Calculated properties

monoclinic Sc2BiSbSe6 (Cm, monoclinic); SevenNet-0+D3(BJ) (machine-learned potential); volume: 25 Å³/atom
orthorhombic SrFe2In3 (Cmcm, orthorhombic), substitutional cadmium impurity at the indium site (8-fold site), 1-in-12 replacement; PBEsol+DMFT (remark: not the ground state); maximum dynamically screened moment of a d shell in the paramagnetic state: 2.325 μ_B; max. instantaneous d moment: 2.594 μ_B
hexagonal Pt3Al2 (P63/mmc, hexagonal), (10-11)-oriented surface, slab thickness = 8.8 Å; PBEsol; surface energy: 1.8 J m-2
orthorhombic ScNiSn (Pnma, orthorhombic), (100)-oriented surface, slab thickness = 6.6 Å; HSE06; theoretical Eg: 0.0 eV
Pt2ZnSi2 (C2/m), Ge substituting for Si, 8.33% Ge; r²SCAN; unit cell dimension a: 5.497 Å; length of lattice vector b: 6.851 Å; unit-cell parameter c: 4.515 Å; mean dopant–neighbour distance over the 7 closest atoms: 2.594 Å; relative variation of the volume per atom: 0.659 %
monoclinic Mg4Zn3CdTe8 (C2, monoclinic); HSE06; orientationally averaged effective hole mass (harmonic average): 0.331 m₀; mixing enthalpy with respect to I-42d MgZnTe2 and I-42d MgCdTe2: 3.364 meV per atom
monoclinic Rb2PbCd2Se4 (C2/m, monoclinic); DD-r²SCANH; theoretical Eg: 2.4 eV
tetragonal VPt6Pd (P4/mmm, tetragonal); r²SCAN; average DOS within approximately ±0.4 eV of the Fermi level: 0.994 states/eV per atom
rhombohedral FePt4 (R-3m, rhombohedral), substitutional gold impurity at the iron site, 1-in-7 replacement; PBEsol; unit cell dimension a: 2.740 Å; unit-cell parameter c: 33.67 Å; mean dopant–neighbour distance over the 12 closest atoms: 2.743 Å; relative variation of the volume per atom: 0.994 %
tetragonal BeAg2SnS4 (I-42m, tetragonal), substitutional bismuth impurity at the tin site, 1-in-4 replacement; r²SCAN; unit cell dimension a: 5.299 Å; unit-cell parameter c: 12.20 Å; mean dopant–neighbour distance over the 4 closest atoms: 2.621 Å; relative variation of the volume per atom: 1.278 %
monoclinic BeHg4Te5 (Cm, monoclinic), (010)-oriented surface, slab thickness = 4.5 Å; HSE06; surface energy: 0.1 J m-2
SnF3 (Fm-3m); HSE06; unit cell dimension a: 6.180 Å; unit-cell parameter c: 8.741 Å; crystal density: 3.496 g/cm³; average nearest-neighbor distance: 2.032 Å; average distance between Sn and its 6 nearest neighbours: 2.185 Å; vs measured: a = 8.321 Å (γ, ordered ReO3 type, 497 K, neutron powder diffraction)
La3Co (Pnma), (100) surface, 10.4 Å film; PBEsol; average DOS within approximately ±0.2 eV of the Fermi level: 1.304 states/eV per atom
Ti4C3Bi (P63/mmc); LDA; average DOS within approximately ±0.4 eV of the Fermi level: 0.494 states/eV per atom
cubic FeCo2Ga (Fm-3m, cubic), substitutional beryllium impurity at the iron site, 1-in-8 replacement; PBEsol; ΔE_sub: 0.0 eV
D024 TiPt3, substitutional silicon impurity at the platinum site (site 2 of 2), 1-in-24 replacement; HSE06; average DOS within approximately ±0.4 eV of the Fermi level: 0.342 states/eV per atom
orthorhombic NaSi6 (Cmcm, orthorhombic); GFN1-xTB (tight binding); volume: 20 Å³/atom
Mg2Ga (R32); r²SCAN; unit cell dimension a: 5.348 Å; unit-cell parameter c: 14.60 Å
monoclinic SrCa3Au2P2 (Cm, monoclinic); HSE06; formation energy: -0.9 eV/atom
orthorhombic ZrGeSeTe3 (Cmc21, orthorhombic), sheet, number of layers: 1; HSE06+D3; average nearest-neighbor distance: 2.625 Å; distance between the outermost atomic planes: 7.635 Å; unit cell dimension a: 3.926 Å; length of lattice vector b: 10.29 Å
monoclinic Y7Ga3N2 (P2/m, monoclinic), substitutional aluminum impurity at the gallium site (16-fold site), 1-in-6 replacement; r²SCAN+D3(BJ)-ATM+SOC (remark: doubtful: it includes the strain energy of another functional's geometry); ΔE_sub: 0.4 eV
tetragonal Rb2TeI6, neutral iodine vacancy (3-fold site), 36-atom supercell; PBEsol (remark: doubtful); theoretical largest gap near EF: 0.555 eV; vs measured: undoped Rb2TeI6 (P4/mnc): optical gap = 1.46 eV (300 K, diffuse reflectance)
tetragonal Ti8AgPdZn2 (I4/mmm, tetragonal); AM05; average DOS within approximately ±0.4 eV of the Fermi level: 0.739 states/eV per atom
trigonal Fe7GaAl4 (P-3m1, trigonal), substitutional cadmium impurity at the aluminum site (next to 1 Al, 10 Fe and 3 Ga), 1-in-12 replacement; PBEsol; average DOS within approximately ±0.4 eV of the Fermi level: 0.790 states/eV per atom; spin polarization around the Fermi energy: -29.34 %; net magnetic moment of the simulation cell (spin only): 39.21 μ_B; maximum spin magnetic moment on a single atom: 2.239 μ_B